Computed values

With PET-OMat-S (machine-learned potential), we obtain for tetragonal ScZr₄TiGe₄ [P4/m] a cell volume per atom of 19.1 Å³/atom.
Calculations on tetragonal HfPd₂In [P4/mmm] ((001)-plane biaxial strain: +0.8%) with MS-B86bl yield a cell volume per atom of 18.1 Å³/atom.
Calculations on tetragonal BaLaMn₂S₅ [P4/mmm] (4 GPa) with PET-OMat-S (machine-learned potential) yield a cell volume per atom of 21.3 Å³/atom.
With optB88-vdW, we obtain for tetragonal BiO₂ [P4₂/mnm] (starting from the Imma phase) a ΔHf of -1.07 eV per atom.
With DFT-PBEsol, we obtain for rhombohedral Ti₂GaN [R3̄m] a ΔHf of -1.30 eV per atom.
With DFT-r2SCAN, we obtain for AuInSTe [R3m] a DOS within ~0.2 eV of EF of 0.261 states/eV per atom.
Calculations on rhombohedral TiAg [R3̄m] with DFT-HSE06 yield a ΔHf of 0.27 eV per atom. In the lab, TiAg (P4/nmm) shows a formation enthalpy of -3.199 kJ/mol, or -0.01658 eV/atom (powder, direct synthesis calorimetry).
With TASK, we obtain for tetragonal CrAl₈ [I4/mmm] a calculated Eg of 0.00 eV.